Simulation summary

formula; symmetry; method; V/N [Å³/atom]; measured
Na2PtS2; Cmc21; r2SCAN meta-GGA; 20.0; -
InAlLa₂O₂; #99; N12; 22.3; -
AlFeMnMoV; #160; DFT (PBEsol); 12.3; -
Au₈Ir; #139; r2SCAN meta-GGA; 17.1; -
Al₂CoFe₄; #166; DFT (PBEsol); 11.2; -
Co₂Mn; #63; MEAM (force field); 11.2; -
PbGe₂F₆; #12; r2SCAN+rVV10; 16.4; -
NbTi₂P; #63; DFT (PBEsol); 15.2; -
Al₃ZrHf; #5; PET-OMat-S (machine-learned potential); 18.5; -
Nb2Au3; I4/mmm; r2SCAN meta-GGA; 17.4; -
AuPd₂Ba; #166; r2SCAN meta-GGA; 24.7; -
AgKF₃; #62; DFT (PBEsol); 15.8; volume = 16.09 Å³/atom (293 K, diffraction)
CrP2; C2/m; r2SCAN meta-GGA; 12.5; -
Nb₄TiC₄; #87; r2SCAN meta-GGA; 12.3; -
SnGaMg₂Sr₂; #26; DFT (PBEsol); 27.7; -
BiCsSTe; #160; Hartree-Fock; 38.8; -
PdIrGe₂; #31; r2SCAN meta-GGA; 15.8; -
NiSr₂SbO₆; #225; TM; 12.1; -
CuNi₄Se₈; #216; SevenNet-0 (machine-learned potential); 19.6; -
NiMoNb₂Ti₂; #99; r2SCAN+rVV10; 15.7; -
Nb₂PbBa₂O₈; #166; MACE-MPA-0 (machine-learned potential); 18.0; -
Ta₂SrBa₃O₉; #164; SevenNet-l3i5 (machine-learned potential); 16.1; Ta2SrBa3O9 (P63/mmc): volume = 16.34 Å³/atom (diffraction)
MoW₂Ta; #99; DFT (PBEsol); 16.0; -
Mg₄Sb₂N; #139; DFT (PBEsol); 19.2; -
TaNb3O10; Pm; MACE-MPA-0 (machine-learned potential); 17.7; -
Ga₃In₃SeTe₅; #8; PET-OMAD-S+D3(BJ) (machine-learned potential); 28.9; -
Cu4Au4In; Cm; DFT (PBEsol); 15.0; -
Ba2CoNaN; P4/mmm; r2SCAN meta-GGA; 25.2; -
Zr₇HfSi₈; #8; r2SCAN meta-GGA; 17.6; -
Sc2Te3; Immm; HSE06 hybrid DFT; 30.6; Sc2Te3 (Fddd): volume = 29.41 Å³/atom (298 K, diffraction)
Sn₂CuAuAg₇; #8; HSE06 hybrid DFT; 18.1; -
NiZrSi; #62; r2SCAN meta-GGA; 14.9; -